rhombohedral Co4 La1 Th1 (R3m, No. 160); r2SCAN; maximum on-site magnetic moment: 1.56 μB; magnetization: 0.00 T; abs((N_↑ − N_↓)/(N_↑ + N_↓)) at EF: 0.00 %
La2Mn3Cu9As7 (P-6); r2SCAN; maximum on-site magnetic moment: 4.04 μB; magnetization: 0.00 T; energetic preference for ferromagnetism over the lowest-lying alternative ordering: -107 meV per magnetic atom
tetragonal Be2 Gd2 Ge1 O7 (P-421m, No. 113); r2SCAN (remark: the magnetic order is undecided); maximum on-site magnetic moment: 6.87 μB; magnetization: 0.00 T; energetic preference for ferromagnetism over the lowest-lying alternative ordering: -1 meV per magnetic atom
trigonal Bi1 Co2 O6 (P-31m, No. 162); r2SCAN+U; maximum on-site magnetic moment: 0.18 μB; magnetization: 0.13 T; abs((N_↑ − N_↓)/(N_↑ + N_↓)) at EF: 100 %; energetic preference for ferromagnetism over the lowest-lying alternative ordering: 17 meV per magnetic atom
rhombohedral Fe3 O8 (R-3m, No. 166); r2SCAN+U; maximum on-site magnetic moment: 3.86 μB; magnetization: 0.00 T; abs((N_↑ − N_↓)/(N_↑ + N_↓)) at EF: 0.00 %; energetic preference for ferromagnetism over the lowest-lying alternative ordering: -168 meV per magnetic atom
1T-CrS2; r2SCAN+rVV10; maximum on-site magnetic moment: 2.43 μB; magnetization: 0.48 T; abs((N_↑ − N_↓)/(N_↑ + N_↓)) at EF: 70 %; energetic preference for ferromagnetism over the lowest-lying alternative ordering: 45 meV per magnetic atom
cubic Fe17 Mn12 (I-43m, No. 217); r2SCAN; maximum on-site magnetic moment: 3.05 μB; magnetization: 1.49 T; abs((N_↑ − N_↓)/(N_↑ + N_↓)) at EF: 37 %; energetic preference for ferromagnetism over the lowest-lying alternative ordering: -98 meV per magnetic atom
rhombohedral BiFeO3 (R3c); r2SCAN+U; maximum on-site magnetic moment: 3.89 μB; magnetization: 0.00 T; energetic preference for ferromagnetism over the lowest-lying alternative ordering: -210 meV per magnetic atom; vs lab value: ordered moment 3.75 μB (R3c, for Fe); BiFeO3 (R3c): saturation magnetisation 0.03213 T (298 K, weak ferromagnetism of thin film, fields up to 10 kOe, VSM)
tetragonal Ag1 Eu1 F4 (I41/amd, No. 141); r2SCAN (remark: the magnetic order is undecided); maximum on-site magnetic moment: 6.03 μB; magnetization: 0.79 T; energetic preference for ferromagnetism over the lowest-lying alternative ordering: 1 meV per magnetic atom
trigonal As2 Ca1 Mn2 (P-3m1, No. 164); r2SCAN; maximum on-site magnetic moment: 4.05 μB; magnetization: 0.00 T; energetic preference for ferromagnetism over the lowest-lying alternative ordering: -329 meV per magnetic atom
orthorhombic Sc2 Si4 Ti3 (Pnma, No. 62); r2SCAN (remark: the magnetic order is undecided); maximum on-site magnetic moment: 0.38 μB; magnetization: 0.09 T; abs((N_↑ − N_↓)/(N_↑ + N_↓)) at EF: 17 %; energetic preference for ferromagnetism over the lowest-lying alternative ordering: 4 meV per magnetic atom
orthorhombic Cr1 Ni1 P1 (Pnma, No. 62); r2SCAN; maximum on-site magnetic moment: 2.83 μB; magnetization: 0.99 T; abs((N_↑ − N_↓)/(N_↑ + N_↓)) at EF: 75 %; energetic preference for ferromagnetism over the lowest-lying alternative ordering: 69 meV per magnetic atom; vs lab value: saturation moment per atom 0.272 μB (polycrystal, 4.2 K, SQUID magnetometry)
rhombohedral Co2 Fe15 Nd2 (R-3m, No. 166); r2SCAN (remark: 4f moments left out); maximum on-site magnetic moment: 2.86 μB; magnetization: 1.84 T; abs((N_↑ − N_↓)/(N_↑ + N_↓)) at EF: 53 %; energetic preference for ferromagnetism over the lowest-lying alternative ordering: 171 meV per magnetic atom
monoclinic Co3 O6 Te1 (C2/c, No. 15); r2SCAN+U; maximum on-site magnetic moment: 2.59 μB; magnetization: 0.00 T; energetic preference for ferromagnetism over the lowest-lying alternative ordering: -10 meV per magnetic atom; vs lab value: Co3 O6 Te1 (R3): ordered moment 2.87 μB (for Co, 1.5 K, neutron powder diffraction)
monoclinic Br2 Ca1 Co4 O12 Te4 (C2/c, No. 15); r2SCAN+U+rVV10 (remark: the magnetic order is undecided); maximum on-site magnetic moment: 2.59 μB; magnetization: 0.00 T; energetic preference for ferromagnetism over the lowest-lying alternative ordering: -4 meV per magnetic atom
tetragonal Cu1 Nb2 O6 (P42/mnm, No. 136); r2SCAN; maximum on-site magnetic moment: 0.70 μB; magnetization: 0.11 T; energetic preference for ferromagnetism over the lowest-lying alternative ordering: 2 meV per magnetic atom
hexagonal Sn1 Ti6 Zn1 (P-6m2, No. 187); r2SCAN; maximum on-site magnetic moment: 0.39 μB; magnetization: 0.01 T; abs((N_↑ − N_↓)/(N_↑ + N_↓)) at EF: 4 %
orthorhombic Co6 Cr1 Ga5 (Cmmm, No. 65); r2SCAN; maximum on-site magnetic moment: 2.28 μB; magnetization: 0.00 T; abs((N_↑ − N_↓)/(N_↑ + N_↓)) at EF: 0.00 %; energetic preference for ferromagnetism over the lowest-lying alternative ordering: -9 meV per magnetic atom
cubic Dy6 Mn23 (Fm-3m, No. 225); r2SCAN (remark: 4f moments left out); maximum on-site magnetic moment: 3.83 μB; magnetization: 0.79 T; abs((N_↑ − N_↓)/(N_↑ + N_↓)) at EF: 82 %; vs lab value: saturation moment per atom 1.78 μB
monoclinic Mo1 O12 W4 (C2/m, No. 12); r2SCAN; maximum on-site magnetic moment: 0.92 μB; magnetization: 0.03 T; abs((N_↑ − N_↓)/(N_↑ + N_↓)) at EF: 26 %; energetic preference for ferromagnetism over the lowest-lying alternative ordering: 16 meV per magnetic atom
orthorhombic Co1 Ni1 Si1 (Pnma, No. 62); r2SCAN (remark: the magnetic order is undecided); maximum on-site magnetic moment: 1.20 μB; magnetization: 0.00 T; abs((N_↑ − N_↓)/(N_↑ + N_↓)) at EF: 0.00 %; energetic preference for ferromagnetism over the lowest-lying alternative ordering: -2 meV per magnetic atom
hexagonal Fe3 Ir1 Sc2 (P63/mmc, No. 194); r2SCAN; maximum on-site magnetic moment: 2.70 μB; magnetization: 0.82 T; abs((N_↑ − N_↓)/(N_↑ + N_↓)) at EF: 10 %; energetic preference for ferromagnetism over the lowest-lying alternative ordering: 52 meV per magnetic atom
triclinic Cu1 O6 V2 (P-1, No. 2); HSEsol (remark: the magnetic order is undecided); maximum on-site magnetic moment: 0.75 μB; magnetization: 0.10 T; energetic preference for ferromagnetism over the lowest-lying alternative ordering: 0.0 meV per magnetic atom; vs lab value: ordered moment 0.72 μB (for Cu, assuming one of two possible magnetic structures, extrapolated to 0 K, by neutron diffraction, on a powder)
tetragonal As1 Mn1 Ni6 (P4/mmm, No. 123); r2SCAN; maximum on-site magnetic moment: 3.57 μB; magnetization: 0.91 T; abs((N_↑ − N_↓)/(N_↑ + N_↓)) at EF: 25 %; energetic preference for ferromagnetism over the lowest-lying alternative ordering: 33 meV per magnetic atom